First-principles data

Compound, Symmetry, Theory, Result, experiment
AlB12LiMg2Y2(110) surface, Pmm2, r2SCAN meta-GGA, surface energy 2.08 J/m2, -
Co2FeGa, Fm-3m, r2SCAN meta-GGA, volume 11.4 Å³/atom, volume = 11.80 Å³/atom (diffraction)
AsNaSSe, Pm, r2SCAN+rVV10, net moment 0.00 μB/atom, -
Ni4O6Zn, Cmcm, r2SCAN meta-GGA, mean absorption of a small sphere in water from 400 to 700 nm 12.7 μm² per μm³, -
YZr2N3, I4/mmm, r2SCAN meta-GGA, shear modulus 147 GPa; Young's modulus 361 GPa, -
AlSi4C4N, R3m, r2SCAN meta-GGA, calculated band gap 2.63 eV, -
Ni4Pt, I4/m, r2SCAN meta-GGA, density 12.33 g/cm³; energy above competing phases 6 meV/atom; cohesive energy 4.90 eV/atom; states at Fermi level 1.10 per eV per atom, -
Ag2MgO4Si, I-4, r2SCAN meta-GGA, calculated least direct gap 1.57 eV, -
CPa2Pb, R-3m, "r2SCAN, intrinsic part, bands filled at 300 K", spin Hall conductivity in r2SCAN with the spin along its own flow 353 ħ/e S/cm; spin Hall conductivity in r2SCAN -456 ħ/e S/cm, -
LiZn4InN4, C2, HSE06 hybrid DFT, calculated band gap 0.74 eV, -
Cu3In, I4/mmm, r2SCAN meta-GGA, phonon-limited resistivity at 300 K along the best direction in r2SCAN 4.10 μΩ cm; ratio of the highest to the lowest resistivity by direction in r2SCAN 1.16; phonon-limited resistivity at 77 K by Ziman's formula in r2SCAN 0.84 μΩ cm; rise of the phonon-limited resistivity with temperature at 300 K in r2SCAN 0.348 % per K; Drude lifetime of the electrons at 300 K in r2SCAN 13.4 fs; plasma energy in r2SCAN 9.21 eV, -
CsCl-type AlNi, -, r2SCAN meta-GGA, density 6.08 g/cm³; energy above competing phases -58 meV/atom; cohesive energy 4.79 eV/atom; states at Fermi level 0.39 per eV per atom, density = 5.86 g/cm³